{"compound": "CuAgSn2N2O2", "space_group": "#6", "system": "on the lattice of CuAgGe2N2O2", "method": "PBEsol", "near-Fermi-level density of states (DOS, window half-width ≈ 0.2 eV) [states/eV per atom]": 0.089}
{"compound": "hexagonal BaBr2", "space_group": "P-62m", "system": "+3% uniaxial strain along [1-100]", "method": "r2SCAN", "calculated direct band gap [eV]": 4.274}
{"compound": "La2FeSn", "space_group": "R3m", "method": "r2SCAN", "remark": "not the ground state", "calculated energy band gap [eV]": 0.00}
{"compound": "RbYIn2F6", "space_group": "R3", "system": "at 1.5 GPa", "method": "PET-OMat-S (machine-learned potential)", "frequency of the lowest Γ-point optical mode (negative values denote imaginary frequencies) [1/cm]": 15.78}
{"compound": "Mg2LaNbO6", "space_group": "#87", "method": "vdW-DF", "electron effective mass m* [m0]": 0.35}
{"compound": "Nb3W2Mo2", "space_group": "#166", "method": "r2SCAN", "near-Fermi-level density of states (DOS, window half-width ≈ 0.2 eV) [states/eV per atom]": 0.513}
{"compound": "Ca2V2O7", "space_group": "#2", "method": "PET-OMat-S (machine-learned potential)", "volume per atom [Å³/atom]": 13.8}
{"compound": "Hf2GeN", "space_group": "P63/mmc", "method": "SevenNet-0 (machine-learned potential)", "compression modulus [GPa]": 131}
{"compound": "Be2C3", "space_group": "#58", "method": "PBEsol+D3(BJ)", "electron effective mass m* [m0]": 0.34}
{"compound": "In4GaBSb6", "space_group": "#21", "method": "HSE06", "remark": "doubtful: it includes the strain energy of another functional's geometry", "ΔHf [eV per atom]": -0.03}
{"compound": "AgCuAl4", "space_group": "#166", "system": "on the lattice of RuCuAl4", "method": "PBEsol", "near-Fermi-level density of states (DOS, window half-width ≈ 0.2 eV) [states/eV per atom]": 0.275, "direction-averaged Drude plasma frequency [eV]": 7.663, "free-carrier plasma energy in the ab plane [eV]": 7.784, "intraband plasma energy for polarisation parallel to the c axis [eV]": 7.416, "ρ × λ (directional average) [10⁻¹⁶ Ω m²]": 9.839, "ρλ figure of merit for basal-plane transport [10⁻¹⁶ Ω m²]": 9.481}
{"compound": "Ta2Nb2CN", "space_group": "#156", "method": "PET-MAD-S 1.6 (machine-learned potential)", "volume per atom [Å³/atom]": 13.8}
{"compound": "InN", "space_group": "F-43m", "system": "-3% biaxial strain in the (110) plane", "method": "GFN1-xTB (tight binding)", "volume per atom [Å³/atom]": 16.8, "expt.": "unstrained InN (P63mc): volume 15.39 Å³/atom (diffraction)"}
{"compound": "ZnGeP2", "space_group": "#21", "method": "LDA", "volume per atom [Å³/atom]": 19.2, "expt.": "ZnGeP2 (I-42d): volume 20.05 Å³/atom (diffraction)"}
{"compound": "CsAlSeS", "space_group": "Ama2", "method": "PET-OMAD-S (machine-learned potential)", "speed of sound (shear waves, polycrystal) [km/s]": 1.442, "Debye temperature from elastic wave velocities [K]": 146.8}
{"compound": "NbPd2Al", "space_group": "#123", "method": "SevenNet-0 (machine-learned potential)", "frequency of the lowest Γ-point optical mode (negative values denote imaginary frequencies) [1/cm]": 74.93}